First-principles data

CoNiB2 (C2/m), (100) surface, 3.6 Å film; DFT (PBEsol); nearest-neighbor distance averaged over all atoms 1.947 angstrom; film thickness t from the outermost nuclear positions 2.042 angstrom; shortest nearest-neighbor distance 1.827 angstrom
Y$_2$O$_3$ (R-3c, no. 167); r2SCAN meta-GGA (remark: doubtful: it includes the strain energy of another functional's geometry); formation energy -3.89 eV/atom; vs experiment: Y2O3 (cubic, Ia-3): formation enthalpy = -1905 kJ/mol (thermochemical tables)